First-principles data

Q: What does DFT (r2SCAN) give for Sc₂Pt₄GaGe (Amm2, orthorhombic)?
A: The redness a* less yellowness b* is -3.9.

Q: What does hybrid DFT (HSE06) give for ThTaN3 (Pnma)?
A: The computed least direct gap is 1.52 eV.

Task: estimate the PBEsol, with HSE06's band energies result for MgCd3Se4 (P-43m).
Answer: acoustic phonons' share of the holes' resistance, to the nearest 5% 10 %, momentum relaxation time of holes 19 fs, hole mobility from full matrix elements, along the best axis 37 cm²/(V s), size of the Seebeck coefficient with 10¹⁸ holes per cm³, by that model 500 μV/K, holes' density-of-states mass on HSE06's bands 1.34 mₑ and weighted hole mobility, the mobility times the density-of-states mass to the power 3/2 58 cm²/(V s)

Q: What does r2SCAN+U with independent particles and r2SCAN+U's gap give for SrV₃O₇ (Pmmn, orthorhombic) (gap: own, wavelength: 589, thickness: 500)?
A: The spread of the onset of absorption between polarisations is 0.51 eV, the absorption coefficient at 589 nm is 0.00 per μm, the limiting solar efficiency of a film 500 nm thick is 14.3 % and the electronic permittivity by independent particles is 4.27.

Q: What does DFT (r2SCAN) give for Co2ZnSi (Fm-3m)?
A: The formation energy is -0.24 eV per atom.

Q: What does HSE06 with spin-orbit coupling give for Sc₃AsTe₃ (Pm3̄m, cubic)?
A: The narrowing of HSE06's band gap by spin-orbit coupling is 0.00 eV.

Task: estimate the hybrid DFT (HSE06) result for La₃SnS₆ (Cm, monoclinic) (carriers: holes).
Answer: hole mass in HSE06, in the lightest direction 0.99 mₑ, hole mass in HSE06, in the heaviest direction 23.14 mₑ, density-of-states mass of the holes in HSE06 5.08 mₑ, assured density-of-states mass of the holes in HSE06 5.08 mₑ, complexity factor of the holes in HSE06 2.5 and assured complexity factor of the holes in HSE06 2.5

As measured, In0.5Ga0.5P (R3m) has a band gap of 1.8 eV (spontaneously ordered sample, approximate value).
Q: What does HSEsol give for CuPt-type In₀.₅Ga₀.₅P?
A: The computed least direct gap is 1.53 eV, the density is 4.56 g/cm³ and the energy above competing phases is 39 meV/atom.

Q: What does r2SCAN+U give for copper(II) gallate (I4₁/amd, tetragonal)?
A: The bulk modulus is 188 GPa.

Task: estimate the Boltzmann equation in r2SCAN result for alpha-gallium oxyhydroxide (Pnma, orthorhombic).
Answer: share of the lattice thermal conductivity that is tunnelling between modes at 300 K by the Boltzmann equation in r2SCAN 3.00 %, ratio of the best direction's lattice thermal conductivity to the worst's at 300 K by the Boltzmann equation in r2SCAN 2.02, lattice thermal conductivity in its worst direction at 300 K by the Boltzmann equation in r2SCAN 8.69 W/(m K), mean width of the phonons, as a share of their frequency, at 300 K by the Boltzmann equation in r2SCAN 1.80 % and mean lattice thermal conductivity in r2SCAN at 300 K 12.0 W/(m K)

Q: What does r2SCAN+rVV10 give for CuS₂Br₆ (100) (P1̄, triclinic)?
A: The surface energy is 0.17 J/m².

Task: estimate the Boltzmann equation in r2SCAN+U result for MgNi₂O₄ (I4₁/amd, tetragonal).
Answer: share of the lattice thermal conductivity that is tunnelling between modes at 300 K by the Boltzmann equation in r2SCAN+U 2.30 % and mean width of the phonons, as a share of their frequency, at 300 K by the Boltzmann equation in r2SCAN+U 0.89 %

Task: estimate the DFT (r2SCAN) result for NiIr₂ (Immm, orthorhombic).
Answer: density 18.82 g/cm³, energy above competing phases 7 meV/atom, cohesive energy 6.28 eV/atom and states at Fermi level 1.02 per eV per atom

Experimentally, CuNbO3F (P-1) has a volume of 12.44 Å³/atom (diffraction).
Task: estimate the r2SCAN+U result for CuNbO₃F (P1̄, triclinic).
Answer: volume 12.5 Å³ per atom

Task: estimate the DFT (r2SCAN) result for Ho₄PtCu₃ (Pm, monoclinic).
Answer: density 10.34 g/cm³, energy above competing phases -5 meV/atom and states at Fermi level 0.50 per eV per atom

Task: estimate the DFT (r2SCAN) result for PrRh₆Ge₄ (P6̄m2, hexagonal).
Answer: bulk modulus 192 GPa

Task: estimate the Boltzmann equation in r2SCAN, with S's mass set to 16 result for Ca6HfS8 (Fm-3m) (temperature: 300, grain: 20, mass of: S, mass: 16.0).
Answer: mean lattice thermal conductivity at 300 K by the Boltzmann equation in r2SCAN, with one element's mass changed 5.73 W/(m K), lattice thermal conductivity in its best direction at 300 K by the Boltzmann equation in r2SCAN, with one element's mass changed 5.73 W/(m K), lattice thermal conductivity in its worst direction at 300 K by the Boltzmann equation in r2SCAN, with one element's mass changed 5.73 W/(m K), ratio of the best direction's lattice thermal conductivity to the worst's at 300 K by the Boltzmann equation in r2SCAN, with one element's mass changed 1.00, mean lattice thermal conductivity with one isotope of each element at 300 K by the Boltzmann equation in r2SCAN, with one element's mass changed 5.82 W/(m K) and mean width of the phonons, as a share of their frequency, at 300 K by the Boltzmann equation in r2SCAN, with one element's mass changed 1.32 %

Task: estimate the r2SCAN+rVV10 result for La₆FeTl₂ (P6̄2m, hexagonal).
Answer: computed band gap 0.00 eV

Q: What does DFT (r2SCAN) give for Sc2GeAs (Cmcm)?
A: The spin polarisation of the current, negative for the minority spin is 0.00 %, the lowest plasma frequency of any direction is 2.17 eV, the highest plasma frequency of any direction is 3.84 eV, the resistivity times mean free path is 27.9 10⁻¹⁶ Ω m², the resistivity times mean free path, along the best axis is 15.2 10⁻¹⁶ Ω m² and the resistivity times mean free path, along the worst axis is 55.6 10⁻¹⁶ Ω m².

Task: estimate the DFT (r2SCAN) result for TbScAgGa₃ (011̄1) (P3m1, trigonal).
Answer: surface energy 1.37 J/m²

Q: What does r2SCAN, with half a hole give for Y₃AlO (Pm3̄m, cubic) (element: O, hole: half)?
A: The first inflection of the O K edge with half a hole is 531.7 eV, the first peak of the O K edge with half a hole is 532.37 eV, the cross-section at the first peak of the O K edge with half a hole is 0.946 Mb and the tallest peak of the O K edge with half a hole is 536.8 eV.

Task: estimate the DFT (r2SCAN) result for ScCu₄In (F4̄3m, cubic).
Answer: formation energy -0.30 eV per atom

Task: estimate the r2SCAN+rVV10 result for MgAu₂ (Pnma, orthorhombic).
Answer: bulk modulus 119 GPa

Task: estimate the DFT (r2SCAN) result for TiVC₂ (R3̄m, rhombohedral).
Answer: ratio of the second-greatest to the greatest of the three principal plasma energies 0.96, share of sunlight that a flat surface absorbs 48 %, transmittance of daylight through a film 10 nm thick 23 %, plasmonic quality −ε1/ε2 at 633 nm 0.00, reflectance at 633 nm 44 % and contrast of the reflectance between polarisations at 633 nm 2 points